compound	symmetry	case	functional	remark	result	lab value
Ca3SiO	C2/c	-	HSE06 hybrid DFT	-	calculated direct gap E_g^dir 1.23 eV	Ca3SiO (Pnma): band gap 0.87 eV (powder, diffuse reflectance)
intermetallic Zr3Ni	Cmcm	-	r2SCAN meta-GGA	-	mean E_vac for a set of vacancies 1.71 eV	-
calcium palladium germanide (CaPdGe3)	Pm-3n	(100) surface plane	GGA-PBEsol	-	surface energy per unit area 0.8 J/m²	-
intermetallic Co7Pt3	C2/m	-	r2SCAN meta-GGA	-	mean atomic volume 12 A^3/atom	-
cobalt zirconium oxide (Co2ZrO6)	Pbcn	-	r2SCAN meta-GGA	-	bulk modulus K 235 GPa	-
Sr3Cu2O6	I4/mmm	-	r2SCAN meta-GGA	-	mean atomic volume 13 A^3/atom	-
calcium orthogermanate (Ca2GeO4)	Pbca	-	r2SCAN meta-GGA	-	mean atomic volume 12 A^3/atom	Ca2GeO4 (Pnma): volume 14.46 Å³/atom (295 K, diffraction)
Sc5As4Se	Immm	-	r2SCAN meta-GGA	99% if the elements aren't told apart	dominant facet family's share of the equilibrium crystal shape (ECS) area 65 %	-
intermetallic Li3Au4	R-3	-	r2SCAN meta-GGA	-	mean atomic volume 15 A^3/atom	-
YPd2	Fd-3m	(311) surface	r2SCAN meta-GGA	-	surface energy per unit area 1.4 J/m²	-
intermetallic Hf9Pd8Sn7	F-43m	-	r2SCAN meta-GGA	-	mean atomic volume 21 A^3/atom	-
Si39C41	P-4m2	-	HSE06 hybrid DFT	-	calculated E_gap 2.2 eV	-
palladium chromium oxide (PdCr2O6)	Cmmm	-	r²SCAN+U	the magnetic order is undecided	largest site-resolved magnetic moment 1.95 μB; magnetic polarization J 0.52 T; Fermi-level spin polarization magnitude 83 %; energy of the lowest non-ferromagnetic order relative to the ferromagnetic state 1 meV per magnetic atom	-
AgTiRuO6	Cmmm	(010) surface	r2SCAN meta-GGA	-	surface energy per unit area 0.6 J/m²	-
tantalum nickel telluride (TaNi2Te2)	Pnma	-	a learned potential, at 300 K with vibrations, on a structure that the potential relaxed and DFT didn't	-	mean atomic volume at T = 300 K from a machine-learned force field with lattice vibrations 19.74 A^3/atom	volume 19.68 Å³/atom (diffraction)
LaOSe	I4/mmm	-	HSE06 hybrid DFT	-	calculated E_gap 2.1 eV	-
gallium antimonide (GaSb)	-	-	HSE06 hybrid DFT	-	calculated E_gap 0.9 eV	band gap 0.68 eV (sphalerite, 298 K)
intermetallic ZrPt2Sn3 (001)	P-4m2	-	RPBE	-	RPBE adsorption energy of H 0.13 eV	-
yttrium bismuth oxide (YBi3O6)	I-42m	-	PET-MAD corrected by r²SCAN+U, by classical dynamics	-	log₁₀ D*(O) (value or upper bound, 1200 K, 2% O vacancies, MD with a DFT-corrected MLIP) -6.24 cm²/s; log O-ion conductivity (or upper bound) at 1200 K with 2% O vacancies -0.93 log₁₀ of S/cm	-
zinc beryllium sulfide (ZnBeS2)	P41212	-	HSE06 hybrid DFT	-	calculated E_gap 4.6 eV	-
BaB4N5H	Pnma	-	r2SCAN meta-GGA	-	density 2.93 g/cc; cohesive energy per atom 6.03 eV per atom	-
magnesium palladium selenide (MgPdSe2)	P42/mmc	(001) surface plane	r2SCAN meta-GGA	-	surface energy per unit area 0.6 J/m²	-
Rb13Ag2P5	P63/mmc	-	r²SCAN+rVV10	-	density 3.36 g/cc; energy relative to the most stable decomposition products 0 meV atom⁻¹; cohesive energy per atom 2.09 eV per atom	-
EuAg12Cd5Sn5SiTe12Se12	C2	-	r²SCAN+rVV10	-	heat of formation -0.3 eV per atom	-
MgAlTaWN4	Pmn21	-	r2SCAN meta-GGA	-	heat of formation -1.2 eV per atom	-
intermetallic TaCoNi2 (001)	Pmmn	-	RPBE	-	RPBE adsorption energy of H -0.45 eV; RPBE adsorption energy of N -0.44 eV; RPBE adsorption energy of H relative to that of N -0.01 eV	-
Pr2SeS2	Pnma	-	HSE06 hybrid DFT	4f levels left out	calculated direct gap E_g^dir 1.18 eV; calculated band gap including spin-orbit coupling 1.13 eV	-
Li4Sc3Zr7Co8Cu3Sn6Sb4 (001)	Cm	spin-unpolarized	r2SCAN meta-GGA	may be polar	surface energy per unit area 1.7 J/m²	-
NaGdMg2Mo6O16	P3m1	-	r²SCAN+U	the magnetic order is undecided	magnetization M 0.3 μB/atom	-
rubidium tetrachlorocadmate (Rb2CdCl4)	I4/mmm	-	r²SCAN+rVV10	-	magnetization M 0.0 μB/atom	-
K12Hg2BiTe5	R3m	-	r2SCAN meta-GGA	-	ε_elec from r2SCAN 4.19	-
Lu2Zr11C12	R-3m	-	r2SCAN meta-GGA	-	density 7.16 g/cc; energy relative to the most stable decomposition products 0 meV atom⁻¹; cohesive energy per atom 7.45 eV per atom; DOS at E_F 0.19 per eV per atom	-